DFT results

When InSe (R3m) is measured, the work function is 4.5 eV ((001) face, XPS secondary-electron cutoff). GGA-PBE predicts that the (010) surface of InSe (space group Pnnm) (16.7 Å thick) has a work function of 4.40 eV.
GGA-PBE predicts that the (10-10) surface of Ti3CN2 (space group P-3m1) (10.4 Å thick) has a work function of 3.77 eV.
Measurements on C (graphene, P63/mmc) find a work function of 4.34 eV (monolayer, film). rev-vdW-DF2 gives an ultrathin sheet of graphite (C) (space group P6_3/mmc) (layer count 2) (remark: doubtful) a work function of 4.44 eV.
GGA-PBEsol predicts that a (10-10) film of MgIn5 (about 10 Å thick ({11-20} on the underlying hexagonal axes), with Cd for the outermost In) has a work function of 3.99 eV.
GGA-PBEsol gives the (110) surface of Sn4Ge3 (space group C2/m) (8.0 Å thick) a work function of 4.22 eV.
r2SCAN+D3(BJ)-ATM gives the (001) surface of HfPtSi (space group Pnma) (7.5 Å thick) (remark: doubtful) a work function of 4.12 eV.
In the lab, NbSi2 (P6222) shows a work function of 4.2 eV. GGA-PBE predicts that the (0001) surface of C40 NbSi2 (space group P6222) (6.6 Å film) has a work function of 3.89 eV.
r2SCAN+D3(BJ) gives an ultrathin sheet of In2GaSeS3 (space group P3m1) (layer count 2) (remark: doubtful) a work function of 4.26 eV.
GGA-PBEsol predicts that a thin film exposing the (11-20) face of BeZrB (thickness ≈ 8 Å, indices referred to the ordered cell, Mg substituted for the outermost Be) has a work function of 3.81 eV.
vdW-DF gives the (11-20) surface of Ti2CN (space group R-3m) (6.1 Å thick) a work function of 3.43 eV.
PBE+D3 predicts that the (11-20) surface of 6R-CaSi2 (space group R-3m) (3.9 Å thick) has a work function of 3.79 eV.
WC predicts that the (110) surface of MnZn (space group Pm-3m) (6.2 Å thick) has a work function of 4.74 eV.
GGA-PBEsol predicts that the (100) surface of TaGa2Al (space group I-4m2) (3.8 Å thick) has a work function of 4.10 eV.
GGA-PBE predicts that the (110) surface of MgSnS2 (space group P4/mmm) (8.4 Å thick) (remark: doubtful: the k-mesh, or the interpolation on it, may be too coarse) has a work function of 3.36 eV.
GGA-PBEsol gives the (11-20) surface of BeTiCTe (space group R3m) (10.0 Å thick) (remark: doubtful: the cells may differ in a second way, such as a distortion that only some of them made, so their differences needn't come from the stated change) a work function of 4.66 eV.
GGA-PBE gives the (001) surface of MnP-type PdSi (space group Pnma) (12.2 Å thick) a work function of 4.53 eV.